How well do first-principles methods describe CaRh2O4 (Pnma)?

Volume
- calculated, r2SCANh: 10.73 Å³/atom
- calculated, r2SCAN+rVV10: 10.72 Å³/atom
- calculated, r2SCAN0: 10.6 Å³/atom
- calculated, PBE0: 10.71 Å³/atom
- calculated, r²SCAN: 10.83 Å³/atom
- calculated, HSE: 10.71 Å³/atom
- calculated, the learned potential PET-MAD, at its own relaxed structure and not DFT's: 10.9 Å³/atom
- lab: 10.48 Å³/atom (diffraction)